Band gap: calculated and measured

### CuGeO3 (R-3)
| source | value | notes |
|---|---|---|
| r2SCAN | 1.76 eV | calculated |
| r2SCAN+U | 2.63 eV | calculated |
| HSE06 | 4.31 eV | calculated |
| experiment | 3.47 eV | dehydrated dioptase type, powder, 300 K, UV-VIS reflectance |

### PrAu2Si2 (I4/mmm)
| source | value | notes |
|---|---|---|
| r2SCAN | 0.00 eV | calculated |
| PBEsol | 0.00 eV | calculated |
| experiment | 0 eV | metallic, no gap |

### beta-Ag8SnSe6
| source | value | notes |
|---|---|---|
| HSE06 | 0.83 eV | calculated |
| PBEsol | 0.00 eV | calculated |
| rVV10 | 0.00 eV | calculated |
| r2SCAN | 0.37 eV | calculated |
| PBE | 0.00 eV | calculated |
| experiment | 0.83 eV | optical gap, β', 295 K, absorption edge |
| experiment | 0.82 eV | - |
| experiment | 0.8 eV | powder, optical absorption |

### LaAl2Ge2 (P-3m1)
| source | value | notes |
|---|---|---|
| LDA | 0.00 eV | calculated |
| SOGGA | 0.00 eV | calculated |
| PBE+D3(BJ) | 0.00 eV | calculated |
| r2SCAN | 0.00 eV | calculated |
| TPSS | 0.00 eV | calculated |
| experiment | 0 eV | a metal, no gap |

### Na2Mo3Te3O16 (C2)
| source | value | notes |
|---|---|---|
| r2SCAN | 2.80 eV | calculated |
| HSE06+D3 | 3.68 eV | calculated |
| HSE06 | 3.72 eV | calculated |
| r2SCAN+rVV10 | 2.67 eV | calculated |
| GW (G0W0 from r2SCAN) | 4.44 eV | calculated |
| experiment | 2.95 eV | - |

### monoclinic Ga2Se3
| source | value | notes |
|---|---|---|
| PBEsol | 1.04 eV | calculated |
| BLYP | 0.82 eV | calculated |
| PBE0 | 2.75 eV | calculated |
| HSE06 | 2.11 eV | calculated |
| LDA | 0.95 eV | calculated |
| experiment | 1.98 eV | β, 300 K, electrical |
| experiment | 2.04 eV | β, 77 K, indirect, electroabsorption |
| experiment | 1.96 eV | β, 300 K, indirect, electroabsorption |

### Fe3C (Pnma)
| source | value | notes |
|---|---|---|
| MVS | 0.00 eV | calculated |
| PBE | 0.00 eV | calculated |
| PW91 | 0.00 eV | calculated |
| revPBE | 0.00 eV | calculated |
| LDA | 0.00 eV | calculated |
| experiment | 0 eV | a metal, no gap |

### TlHgCl3 (Pnma)
| source | value | notes |
|---|---|---|
| r2SCAN | 3.06 eV | calculated |
| LDA | 2.05 eV | calculated |
| HSE06 | 3.64 eV | calculated |
| PBE0 | 4.80 eV | calculated |
| PBEsol | 2.54 eV | calculated |
| experiment | 2.74 eV | single crystal, 292 K, optical absorption edge |